DFT results

Sr3Cr2ZrO9 (strontium chromium zirconium oxide) (#5); r2SCAN+U; volume per atom 12 Å³ per atom
SrTiSi2O7 (#63); r²SCAN; volume per atom 12 Å³ per atom
RaYAgTe3 (Cmcm); r2SCAN+rVV10; volume per atom 33 Å³ per atom
ThRu2GeSi (#107); r²SCAN; volume per atom 18 Å³ per atom
intermetallic Ba12Ag2Au5 (#12); r²SCAN; volume per atom 46 Å³ per atom
NpO2Cl2 (#62); r2SCAN+U; volume per atom 21 Å³ per atom
intermetallic SrAgIn11 (#12); r²SCAN; volume per atom 27 Å³ per atom
intermetallic MgTiPt2 (#123); r²SCAN; volume per atom 15 Å³ per atom
Li5PuO6 (lithium plutonium oxide) (#12); r2SCAN+U; volume per atom 9 Å³ per atom
Zr4Ru5Sn (P4/mmm); r²SCAN; volume per atom 17 Å³ per atom
La4ScAg5 (P4/mmm); r²SCAN; volume per atom 26 Å³ per atom
Cs3InSb2 (Ibam); r2SCAN+rVV10; volume per atom 46 Å³ per atom
Tl3InCr2Se6 (C2/m); r2SCAN+rVV10; volume per atom 24 Å³ per atom
Na5AcBr8 (sodium actinium bromide) (#82); r2SCAN+rVV10; volume per atom 28 Å³ per atom
intermetallic Ca3Ag4In7 (#12); r²SCAN; volume per atom 24 Å³ per atom
RaAg2GeS4 (I-42m); r²SCAN; volume per atom 24 Å³ per atom
intermetallic Dy3Ni6Al2 (#229); r²SCAN; volume per atom 16 Å³ per atom; vs lab value: volume 16.12 Å³/atom (diffraction)
intermetallic Pd3Cu2Al (#65); r²SCAN; volume per atom 13 Å³ per atom
C12H13ClN2O3 (#4); r2SCAN+rVV10; volume per atom 10 Å³ per atom
Cs2HgIn2Br6 (cesium mercury indium bromide) (#2); r2SCAN+rVV10; volume per atom 37 Å³ per atom
La2Au3Al4Si (lanthanum gold aluminum silicide) (#115); r²SCAN; volume per atom 20 Å³ per atom
Rb2CoO3 (rubidium cobalt oxide) (#64); r2SCAN+U; volume per atom 19 Å³ per atom
intermetallic NbMnGa (#74); r²SCAN; volume per atom 15 Å³ per atom
KAc2TaO6 (potassium actinium tantalum oxide) (#12); r²SCAN; volume per atom 17 Å³ per atom